DFT results

crystal & space group & system & functional & result & expt. \\
\hline
BaSi$_{2}$ & I4$_{1}$/amd & - & r²SCAN+rVV10 & ρ 4.20 g/cc; formation energy ΔE$_{cp}$ relative to the most competing phases 51 meV per atom; atomization energy per atom 4.37 eV per atom; total DOS at the Fermi energy 0.33 per eV per atom & BaSi2 (orthorhombic BaSi2 type, Pnma): density = 3.54 g/cm³ \\
Tb$_{5}$YN$_{4}$ & P$\bar{3}$m1 & element: Y & PBEsol, harmonic & one-dimensional root mean square displacement of yttrium atoms at 298 K (PBEsol) 0.111 Å & - \\
TiO & P-62m & - & Meep, on r²SCAN+U & extinction ratio of the wire-grid polarizer at 365 nm 25.6 dB; wire-grid pass-axis transmission (365 nm) 66 % & - \\
Zn$_{4}$Be$_{3}$Si$_{3}$O$_{13}$ & P$\bar{4}$3n & - & r2SCAN meta-GGA & formation enthalpy -2.53 eV per atom & - \\
MnV$_{5}$O$_{12}$ & P2/c & - & r²SCAN+U, with HSE06's ε∞ & maximum phonon frequency ω$_{max}$ at Γ (with NAC) 895 1/cm; largest principal refractive index 2.98 & - \\
CuGaGe$_{2}$P$_{4}$ & P$\bar{4}$2m & - & r²SCAN+rVV10 & bulk modulus K 93 GPa & - \\
SrTeO$_{3}$ & P2$_{1}$/c & temperature: 300 & Boltzmann equation in r²SCAN & r2SCAN average phonon linewidth-to-frequency ratio at 300 K 3.0 %; wave-like tunneling fraction of the lattice thermal conductivity at 300 K calculated with r2SCAN 31 % & - \\
SnSe$_{2}$ & R$\bar{3}$m & carriers: electrons & HSE06 with spin-orbit coupling where it matters, at 300 K & n-type DOS effective mass m$_{d}$* at the HSE06 level 0.76 mₑ & - \\
Ca$_{2}$Zr$_{7}$O$_{16}$ & R$\bar{3}$ & - & r2SCAN meta-GGA & ρ 5.22 g/cc; formation energy ΔE$_{cp}$ relative to the most competing phases -4 meV per atom; atomization energy per atom 7.26 eV per atom & - \\
SnSe & P6$_{3}$mc & wavelength: 248 & HSE06 with independent particles, at long wavelengths & static refractive index (HSE06, independent-particle approximation) 2.44; static-limit birefringence Δn(0) at the HSE06 independent-particle level 0.378 & SnSe (Pnma): refractive index = 3.8 (at 589 nm) \\
ScAl6N7 & P63 & - & r2SCAN meta-GGA & d$_{h}$ 1.8 pC/N; minimum principal converse piezoelectric coefficient d with the field along the polar axis -3.3 pC/N; largest shear piezoelectric strain constant 9.4 pC/N; max. thickness-shear k² 10.0 % & - \\
CaTi$_{2}$SnO$_{6}$ & Cmc2$_{1}$ & - & r2SCAN meta-GGA & magnetic moment 0.00 μ_B/atom & - \\
Fe$_{3}$Te & Pmmn & - & r2SCAN meta-GGA & ρ 6.95 g/cc; formation energy ΔE$_{cp}$ relative to the most competing phases 69 meV per atom; atomization energy per atom 4.06 eV per atom; total DOS at the Fermi energy 0.49 per eV per atom & - \\
GaAlSi2As2 & P3m1 & - & DD-r²SCANH with spin-orbit coupling & energy by which the lowest direct gap exceeds the band gap with the DD-r2SCANH functional 0.35 eV & - \\
orthorhombic GdAlO$_{3}$ & - & - & r2SCAN meta-GGA & largest local moment 6.86 μB; saturation magnetization 0.00 T; energetic preference for ferromagnetism over the lowest-lying alternative ordering -2 meV per magnetic atom & ordered moment = 6.1 μB (for Gd, below 0.83 of the Néel temperature, neutron diffraction) \\
Au$_{2}$NbIrTe$_{4}$ & P2/m & no spin & r²SCAN+rVV10 & ρ 8.92 g/cc; atomization energy per atom 4.02 eV per atom; total DOS at the Fermi energy 0.636 per eV per atom & - \\
CsCuZnTiSe$_{4}$ & Ama2 & - & HSEsol, of the electrons alone, at long wavelengths & double refraction 0.182; refractive index n 2.203 & - \\
tetragonal WO$_{3}$ & P4/nmm & (101) slab & r²SCAN+rVV10 & surface energy 0.60 J/m^2 & - \\
SiP2 & Pnma & - & HSE06 hybrid DFT & computed lowest direct bandgap 1.05 eV; ρ 2.41 g/cc; formation energy ΔE$_{cp}$ relative to the most competing phases 50 meV per atom & SiP2 (orthorhombic layered, Pnma): smallest direct gap = 2.26 eV (polarisation-resolved reflectance contrast) \\
chalcopyrite MgSiP$_{2}$ & I$\bar{4}$2d & temperature: 300 & r²SCAN+rVV10 & lattice thermal conductivity along [001] at 300 K obtained by solving the BTE with r2SCAN force constants 24.82 W m-1 K-1 & - \\
AgAl$_{3}$As$_{2}$Te$_{2}$ & P$\bar{4}$m2 & temperature: 300, mass of: As, mass: 121.8 & Boltzmann equation in r²SCAN+rVV10, with As's mass set to 121.8 & κ$_{l}$,avg (300 K, BTE, r2SCAN, mass of one element modified) 2.85 W m-1 K-1; r2SCAN Boltzmann-transport lattice thermal conductivity κ$_{l}$ along the best-conducting direction at 300 K after mass substitution on one element 3.83 W m-1 K-1; lowest directional κ$_{L}$ at 300 K (r2SCAN, phonon BTE, mass of one element altered) 0.89 W m-1 K-1; ratio of maximum to minimum directional lattice thermal conductivity at 300 K from the Boltzmann transport equation with r2SCAN and an altered atomic mass for one element 4.30; r2SCAN BTE isotope-pure κ$_{ph}$ at T = 300 K, averaged over directions, with one element assigned a different mass 2.87 W m-1 K-1; r²SCAN BTE mode-averaged phonon linewidth normalized by frequency at 300 K with mass substitution on one element 2.12 % & - \\
Y3Ag2AuTe6 & P31m & temperature: 900, bands: hse06, carriers: holes, doping: 19 & perturbation theory (r²SCAN) & ε$_{∞}$ used in AMSET 9.7 & - \\
LiIn4P3Te2 & I-4m2 & - & r²SCAN+rVV10 & shear modulus of elasticity 20 GPa; Young's modulus 53 GPa & - \\
Zn3SiAs2Se2 & P-4m2 & - & HSE06 hybrid DFT & computed VBM–CBM gap 1.38 eV & - \\